Mg3PdAl3Sn2 [P-62m] by HSE06 hybrid DFT → N(E) within ~0.4 eV of E_F 0.210 states/eV per atom, max. Γ phonon freq. (computed cell) 302.1 cm^-1
Rb2KNb3O9 [P3m1] by DFT-LDA → theoretical band-gap energy 2.7 eV
Ti2WNb2C5 [R3m], neutral C vacancy (next to 3 Nb and 3 Ti), 40-atom cell by r2SCAN meta-GGA → mean radial displacement of the defect's first coordination shell (positive outward) 0.079 Å, maximum atomic displacement in the host lattice 0.131 Å
CaPdGa2Ge [I4mm], (100) face, t_film = 8.2 Å by PBEsol+SOC → workfunction 3.9 eV
ZrCo2P2 [I4/mmm], (100) surface, 7.3 Å film by MACE-MPA-0 (machine-learned potential) → surface formation energy 1.6 J/m2
Fe5PtPd2Ni2 [P4mm] by r2SCAN meta-GGA → cell length a 2.658 Å, lattice constant c 18.11 Å
Ti2Nb2In, thin film exposing the (010) face, ≈11-Å-thick layer with the outermost In substituted by Sn, indices in the ordered crystal's lattice basis by r2SCAN meta-GGA (remark: doubtful: the cell isn't fully relaxed) → magnetic moment per atom 0.5 Bohr magnetons per atom
C49-titanium disilicide by PET-OMat-S (machine-learned potential) → formation energy per atom -0.6 eV/atom [lab value: TiSi2 (Fddd): formation enthalpy -0.62 eV/atom (298 K)]
V3Se4 [C2/m] by r2SCAN meta-GGA → cell length a 13.42 Å, unit-cell edge length b 3.424 Å, lattice constant c 6.159 Å, crystal density 6.111 g/cc, ⟨d_NN⟩ 2.490 Å, interaxial angle β in the conventional cell 115.8 deg [lab value: a = 13.247, b = 3.463, c = 6.204 Å (single crystal, single-crystal structure refinement, on the paper's own axes)]
Cd2OSe [I-42d], (110) surface, 7.9 Å film by r2SCAN+D4 → surface formation energy 0.7 J/m2
Ni3Cu4 [C2/m] by GGA-PBEsol → magnetic moment per atom 0.1 Bohr magnetons per atom
dizirconium silicide [I4/mcm], Co_Si center, 1/8 substitution by HSE06 hybrid DFT → energy of substitution 3.4 eV
Y2ZrP3 [I4/mmm], (100) surface, 3.9 Å film by PET-OMat-S (machine-learned potential) → surface formation energy 1.3 J/m2
Cs2AlH5 [P4/mmm] by DFT-LDA → K_0 24 GPa
Mn2Ga5 [P4/mbm], (100) face, t_film = 13.0 Å by BEEF-vdW → N(E) within ~0.2 eV of E_F 0.457 states/eV per atom, spin polarization around the Fermi energy -12.74 %, largest atomic spin magnetic moment 3.120 μ_B
In8P7Sb [R3m], neutral V_In center (site 1 of 8), calculated in a cell of 48 atoms by r2SCAN+D3(BJ)-ATM (remark: doubtful: the moment doesn't fit the electron count, so bands are partly filled on this k-mesh) → theoretical E_LUMO − E_HOMO 0.000 eV
Sr2RuH6 [Fm-3m], (110) surface, 10.6 Å film by GGA-PBEsol → ionisation energy 3.9 eV
AgAu3Sb4Te4 [Cm] by GGA-PBEsol → formation energy per atom 0.0 eV/atom
ZnSnBi2 [I-42d], (110) face, t_film = 6.9 Å by GGA-PBEsol → surface formation energy 0.4 J/m2
CsSr2SbO5 [Immm] by r2SCAN meta-GGA → strong optical absorption onset E_onset at 10 μm⁻¹ 4.545 eV, reflectance at 589 nm 10.24 %, n at 589 nm 1.941, imaginary part of the refractive index at 589 nm 0.000, n at 193 nm 2.291, imaginary part of the refractive index at 193 nm 0.246
Ba4P2S [I41/amd], N_P center, 1/8 substitution by M08-HX → theoretical largest gap near E_F 2.896 eV, theoretical E_LUMO − E_HOMO 2.896 eV
ZrTaC2 [P4/nmm], (101) surface, 9.1 Å film by GGA-PBEsol → N(E) within ~0.2 eV of E_F 0.263 states/eV per atom
In2Ga3AsSb4 [Imm2] by HSE06 hybrid DFT → CBM effective mass 0.02 m0
CsK2Br3 [Immm], neutral V_Br center (site 2 of 2), calculated in a cell of 30 atoms by revPBE0 → theoretical largest gap near E_F 4.339 eV, theoretical E_LUMO − E_HOMO 1.330 eV, net spin magnetization integrated over the cell 1 μ_B, largest atomic spin magnetic moment 0.010 μ_B